Computed values

Formula & Space group & Case & expt. & Theory & Remark & Result \\
\hline
CdNiSe2 & R3m & +0.8% biaxial strain in the (0001) plane & - & GGA-PBE & - & net magnetic moment 0.27 μB per atom \\
ScTaIn2As2 & F222 & - & - & AM05 & - & density of states within about 0.2 eV of the Fermi level 0.467 states/eV per atom \\
WTaO4 & P-421m & on the lattice of WIrO4 & - & HSEsol & - & calculated band gap 0.00 eV \\
Eu3AlO4F & I4/mcm & - & - & PBE+U & - & volume 14.6 Å³ per atom \\
InGaSeTe & Fmmm & +2.25% biaxial strain in the (001) plane, other dimensions held & - & r²SCAN & doubtful: the gap is so narrow that the bands may be crossed or inverted & calculated band gap 0.11 eV \\
Sb2SeTe2 & - & sheet, +0.75% biaxial strain in its plane & - & LDA & - & hole mass (harmonic mean over directions) 0.502 m_e; energy relative to the unstrained cell 0.917 meV/atom; mean in-plane stress, positive in tension 0.648 N/m \\
inverse spinel FeGa2O4 & Imma & - & - & PBE+U & - & net magnetic moment 0.00 μB per atom \\
ZrNbTi2Si4 & Pmmm & - & - & GGA-PBEsol & - & lattice constant a 3.635 Å; lattice constant b 4.433 Å; lattice constant c 7.612 Å; density 5.310 g/cm³; mean distance to the nearest neighbour 2.614 Å \\
epsilon-Fe2N-type W2C & - & - & - & GGA-PBE & - & density of states within about 0.2 eV of the Fermi level 0.553 states/eV per atom \\
Cu4OS & P-43m & -2% uniaxial strain along [111] & - & GGA-PBEsol & - & energy relative to the unstrained cell 0.010 meV/atom; uniaxial stress, positive in tension -0.024 GPa \\
La2VMoN4 & P-6m2 & +3% biaxial strain in the (0001) plane, other dimensions held & - & GGA-PBE & - & density of states within about 0.2 eV of the Fermi level 0.467 states/eV per atom; energy relative to the unstrained cell 24.09 meV/atom; mean in-plane stress, positive in tension 9.615 GPa \\
MgGeO3 & Cm & on the lattice of MgSiO3 & - & GGA-PBE & doubtful: the gap is so narrow that the bands may be inverted & hole mass (harmonic mean over directions) 1.080 m_e \\
Re2Se3Te & P3m1 & - & - & LDA & - & density of states within about 0.2 eV of the Fermi level 0.856 states/eV per atom; largest spin moment on one atom 0.000 μB \\
HfAg3 & Pm-3m & - & - & PET-OMat-S (machine-learned potential) & without LO-TO splitting & highest zone-center phonon frequency 124 cm⁻¹ \\
CsSrCl3 & P1 & - & - & GGA-PBE & - & density 2.893 g/cm³; mean distance to the nearest neighbour 3.077 Å; lattice constant a 5.724 Å; lattice constant b 5.724 Å; lattice constant c 5.725 Å; mean distance from the Cl site to its 2 nearest neighbours 2.862 Å \\
MoSSe & P-3m1 & -1.5% biaxial strain in the (0001) plane & - & MACE-MPA-0+D3(BJ) (machine-learned potential) & - & lowest optical phonon at the zone centre (negative if imaginary) 19.00 cm⁻¹ \\
H2InFeO4 & Pm & - & - & GGA-PBE & not the ground state & largest spin moment on one atom 4.020 μB \\
ZnGe2ZrO5 & P3m1 & - & - & rev-vdW-DF2 & - & density 4.649 g/cm³; mean distance to the nearest neighbour 2.035 Å; lattice constant a 3.231 Å; lattice constant c 15.09 Å; mean distance from the Zr site to its 6 nearest neighbours 2.107 Å \\
rutile TiO2 & P42/mnm & at 3 GPa & TiO2 (anatase, I41/amd) at ambient pressure: electron mass = 1 m_e (single crystal) & PW91 & doubtful & mean electron effective mass 0.88 electron masses \\
MgCd2ZnO4 & Cm & -1.5% uniaxial strain along [100] & - & MACE-MPA-0 (machine-learned potential) & - & energy relative to the unstrained cell 0.835 meV/atom; uniaxial stress, positive in tension -1.215 GPa \\
NaTlO & P63mc & +1% biaxial strain in the (0001) plane & - & LDA & - & mean electron effective mass 0.25 electron masses \\
CoFe & P-6m2 & -1% biaxial strain in the (0001) plane & unstrained CoFe (CuZn type, Pm-3m): saturation moment per atom = 2.35 μB (0 K, ordered state) & r²SCAN & - & net magnetic moment 2.31 μB per atom \\
Mg2PbZnTe4 & R3m & - & - & r²SCAN & doubtful: it includes the strain energy of another functional's geometry & formation energy -0.70 eV per atom \\
PtSn4 & Ccce & - & a = 6.404, b = 11.309, c = 6.365 Å (single crystal, 100 K, single-crystal X-ray diffraction, on the paper's own axes) & r²SCAN & - & lattice constant a 6.464 Å; lattice constant b 11.47 Å; lattice constant c 6.462 Å; density 9.290 g/cm³; mean distance to the nearest neighbour 2.803 Å; shortest distance from Pt to its first shell of neighbours 2.803 Å \\
LiSrTiH6 & F-43m & - & - & PET-OMat-S+D3(BJ) (machine-learned potential) & - & formation energy -0.24 eV per atom \\
Mg2CdHg2Te5 & I-4m2 & - & - & MACE-MPA-0 (machine-learned potential) & - & elastic constant C44 17.60 GPa; Poisson's ratio (Hill average) 0.329; longitudinal speed of sound in a polycrystal 3.039 km/s; transverse speed of sound in a polycrystal 1.534 km/s; elastic Debye temperature 154.9 K \\
GeSi7C8 & R3m & - & - & GFN1-xTB (tight binding) & - & mean electron effective mass 0.65 electron masses \\
Pb2ZrHfO6 & Cm & - & - & SevenNet-l3i5 (machine-learned potential) & without LO-TO splitting & highest zone-center phonon frequency 683 cm⁻¹ \\
AgCo2Ni & P4mm & - & - & PET-OMat-S (machine-learned potential) & without LO-TO splitting & highest zone-center phonon frequency 251 cm⁻¹ \\
SnSi5 & P3m1 & on the lattice of GeSi5 & - & r²SCAN & - & density of states within about 0.2 eV of the Fermi level 0.059 states/eV per atom; shear modulus (Hill average) 55.47 GPa; Young's modulus (Hill average) 143.6 GPa; elastic constant C11 193.4 GPa; elastic constant C12 82.36 GPa; elastic constant C13 68.44 GPa \\
Mg3Sb2 & P-3m1 & - & volume = 26.18 Å³/atom (diffraction) & LDA & - & volume 24.9 Å³ per atom \\
SnSiS4 & C2 & - & - & GGA-PBEsol & doubtful & hole mass (harmonic mean over directions) 1.414 m_e \\